According to HSE, In3Al2NP4 in Cm has a theoretical widest band gap in the vicinity of the Fermi level of 0.376 eV and a theoretical E_LUMO − E_HOMO of 0.376 eV.
According to LDA, nickel at the silicon position in Ca2Ir3Si in R-3m, #166 (1 in every 4 substituted) has a density of states N(E) averaged over approximately E_F ± 0.4 eV of 0.668 states/eV per atom.
At the optB86b-vdW level, the (100) surface of Al2BP2As in I-4m2 (3.6 Å film) (remark: doubtful: it includes the strain energy of another functional's geometry) shows a surface formation energy of 0.8 J/m^2.
According to HSE, a neutral zirconium antisite on the lead site in Zr5Pb3Sb in P63/mcm, #193 (vs. pure elements, 36 atoms/cell) (remark: doubtful: it includes the strain energy of another functional's geometry) has a ΔE_f of 1.9 eV.
At the r²SCAN level, a (001)-oriented slab of CaIn2Ir4Ge4 (film thickness ~13 Å, plane indexed on the ordered lattice, Pb replacing the outermost Ge atoms) shows a density of states N(E) averaged over approximately E_F ± 0.2 eV of 0.407 states/eV per atom.
At the TM level, the ZrAuZn2(1 1 0) surface in Fm-3m, #225 (4.5 Å slab) (remark: doubtful) shows a density of states N(E) averaged over approximately E_F ± 0.2 eV of 0.755 states/eV per atom.
According to GGA-PBEsol, the TiCo5(1 0 0) surface in Cmmm, #65 (5.2 Å slab) (remark: doubtful) has a work function φ of 4.6 eV.
At the PET-OMat-S (machine-learned potential) level, hafnium at the aluminum position (site 2 of 2) in CaAl2O4 in P21/m, #11 (1 in every 8 substituted) shows a substitutional energy of 1.9 eV.
According to r2SCAN+D3(BJ), a neutral nitrogen vacancy defect in ordered Hf0.5Zr0.5N in Pmmn, #59 (vs. pure elements, 32 atoms/cell) has a ΔE_f of 3.9 eV.
According to WC, the (0001) surface of Pt7Pd2 in P-31m (20.3 Å film) has a density of states N(E) averaged over approximately E_F ± 0.2 eV of 1.988 states/eV per atom.
At the r²SCAN level, the CoNi2Zn(10-10) surface in R-3m, #166 (4.3 Å slab) shows a density of states N(E) averaged over approximately E_F ± 0.2 eV of 0.949 states/eV per atom, a near-E_F spin polarization of -57.18 % and a highest spin moment of any atom of 2.096 Bohr magnetons.
According to optB86b-vdW, Pt substituting for As in CdAs2 in I4122 (1 in 16) (remark: doubtful: it includes the strain energy of another functional's geometry) has a substitutional energy of 1.4 eV.
According to TASK, the LiFeSn2O6(0 0 1) surface in C2/c, #15 (11.0 Å slab) (remark: not the ground state) has a net spin moment of 0.5 μB/atom.
At the r²SCAN level, the Mg3PdCu(1 0 0) surface in Cmcm, #63 (8.9 Å slab) shows a theoretical bandgap of 0.0 eV.
At the r²SCAN level, C15 ZrMo2 in Fd-3m shows a length of lattice vector a of 7.598 Å. In the lab, it shows a = 7.588 Å (C15).
At the GGA-PBEsol level, the PdNi5(11-20) surface in P-6m2, #187 (6.3 Å slab) shows a surface formation energy of 2.3 J/m^2.
According to r²SCAN, cadmium at the niobium position in Heusler NbCo2Al (1 in every 8 substituted) has a substitutional energy of 2.4 eV.
According to SG4, the NbRu5Al4(1 0 1) surface in P4/mmm, #123 (8.9 Å slab) (remark: doubtful: it includes the strain energy of another functional's geometry) has a surface formation energy of 2.9 J/m^2.
According to GGA-PBEsol, the (100) surface of CsCo2S2 in I4/mmm (3.7 Å film) has a surface formation energy of 0.7 J/m^2.
At the GGA-PBEsol level, a neutral silver vacancy defect in MgAg3Ga3 in R-3, #148 (periodic cell with 28 atoms) shows a density of states N(E) averaged over approximately E_F ± 0.4 eV of 0.269 states/eV per atom.
At the r²SCAN level, the (111) surface of MgPt3 in Pm-3m (11.3 Å film) shows a mean nearest-neighbour (NN) spacing of 2.741 Å, a distance between the top and bottom atomic planes of the slab of 9.284 Å and a shortest interatomic distance d_min of 2.721 Å.
At the OFR2 level, Rb5AuO2Te in P4/mmm shows a volume per atom of 33 Å³ per atom.
At the GGA-PBEsol level, the AlB2-type VB2(10-11) surface in P6/mmm, #191 (7.8 Å slab) shows a density of states N(E) averaged over approximately E_F ± 0.2 eV of 0.366 states/eV per atom.
According to r²SCAN, blue gold (AuIn2) has a volume per atom of 24 Å³ per atom. As measured, it has a volume of 22.91 Å³/atom (diffraction).
At the GGA-PBEsol level, germanium at the aluminum position in V6MoAl in Pm-3, #200 (1 in every 4 substituted) shows a density of states N(E) averaged over approximately E_F ± 0.4 eV of 1.019 states/eV per atom.
According to PBEsol+D3(BJ), the Cu3Ge(10-10) surface in P63/mmc, #194 (13.6 Å slab) has a density of states N(E) averaged over approximately E_F ± 0.2 eV of 0.339 states/eV per atom.
At the GGA-PBEsol level, Y2ScIrGa3SnGe in Pm shows a speed of sound (longitudinal, polycrystalline) of 4.780 km/s, a transverse acoustic velocity v_T in polycrystalline form of 2.797 km/s and an elastic-constant Debye temperature T_D of 343.6 K.
According to MACE-MPA-0 (machine-learned potential), Zr2Nb9 in C2/m, #12 has a formation energy of 0.0 eV atom⁻¹.
At the GGA-PBEsol level, silver at the copper position in MnCo2CuN in P2/m, #10 (1 in every 6 substituted) shows a substitutional energy of 0.2 eV.
According to HSE, the CdGeN2(0 1 0) surface in Pna21, #33 (10.3 Å slab) has a theoretical minimum vertical band gap of 2.286 eV.
At the GGA-PBEsol level, Cu2Al2STe3 in C2 shows an elastic-constant Debye temperature T_D of 266.6 K.
At the PET-OMat-S (machine-learned potential) level, the V5Mo2(1 0 0) surface in C2/m, #12 (13.4 Å slab) shows a surface formation energy of 2.9 J/m^2.